Task: estimate the optB88-vdW result for ordered WS0.5Se1.5 in P3m1.
Answer: enthalpy of formation -0.65 eV per atom

Q: What does PBEsol give for ScTiCu2 in P4/mmm (-3.6% biaxial strain in the (001) plane)?
A: The strain component in the direction normal to (001) is 4.688 %.

Q: What does PBE give for ordered Hf0.5Zr0.5O2 in P21 (-0.8% biaxial strain in the (100) plane) (remark: doubtful)?
A: The hole eff. mass (directional harmonic avg.) is 2.422 mₑ.

Task: estimate the LDA result for Ag2H2PCl in Amm2 (at 6 GPa).
Answer: calculated energy band gap 0.00 eV

Q: What does PBE+D3(BJ) give for NbW3Se8 (niobium tungsten selenide) in Imm2 (-3% uniaxial strain along [001])?
A: The mean atomic volume is 19.7 Å^3/atom.

Task: estimate the r2SCAN result for fcc Ti.
Answer: mean atomic volume 17.3 Å^3/atom
Experimentally, Ti (P63/mmc) has a volume of 17.64 Å³/atom (diffraction).

Q: What does PBEsol give for MgCdZnS3 (magnesium cadmium zinc sulfide) in P3m1?
A: The C13 is 44.55 GPa, the C33 is 112.5 GPa, the C44 is 17.04 GPa, the Hill-averaged Poisson ratio is 0.354, the polycrystalline P-wave velocity is 4.970 km s⁻¹ and the polycrystalline shear wave velocity is 2.365 km s⁻¹.

Task: estimate the PBEsol result for Mg3FeSi2O8 in Pmc21 (+2.25% uniaxial strain along [010]).
Answer: mean atomic volume 10.6 Å^3/atom

Task: estimate the MACE-MPA-0+D3(BJ) (machine-learned potential) result for ordered Mo0.5W0.5STe in P-6m2 (-0.75% biaxial strain in the (0001) plane).
Answer: mean atomic volume 20.5 Å^3/atom

Task: estimate the SevenNet-0 (machine-learned potential) result for La2YLuO6 in P3m1 (P3m1 order with 30% unlike pairs).
Answer: mean atomic volume 14.9 Å^3/atom

Q: What does PBE give for Nb2CN in P3m1 (-3% uniaxial strain along [1-100])?
A: The mean transverse normal strain is 1.167 %.

Q: What does r2SCAN give for Hf2TiIrSi4 (hafnium titanium iridium silicide) in Pm?
A: The cell length a is 5.028 Å, the unit-cell parameter b is 3.783 Å, the length of lattice vector c is 6.562 Å, the crystallographic density Dx is 9.444 g/cm^3, the mean NN distance is 2.505 Å and the conventional unit-cell parameter β is 92.15 deg.

Task: estimate the PET-MAD-S 1.6+D3(BJ) (machine-learned potential) result for ordered InP0.25As0.5Sb0.25 in Cm.
Answer: Voigt–Reuss–Hill shear modulus 24.23 GPa, isotropic Young's modulus in the Voigt–Reuss–Hill (VRH) scheme 63.53 GPa, Hill-averaged Poisson ratio 0.311, Vickers hardness (empirical model) 3.659 GPa, polycrystalline P-wave velocity 4.009 km s⁻¹ and polycrystalline shear wave velocity 2.100 km s⁻¹

Task: estimate the SevenNet-l3i5 (machine-learned potential) result for ordered Hf0.5Ti0.5C in Pmmn.
Answer: enthalpy of formation -0.91 eV per atom

Task: estimate the PET-OMat-S (machine-learned potential) result for ordered Sr0.5Ca0.5TiO3 in P4/mmm (at 5 GPa).
Answer: mean atomic volume 11.7 Å^3/atom

Task: estimate the PBE result for MgZn2O3 (magnesium zinc oxide) in P63mc (+2% biaxial strain in the (10-10) plane).
Answer: mean atomic volume 12.6 Å^3/atom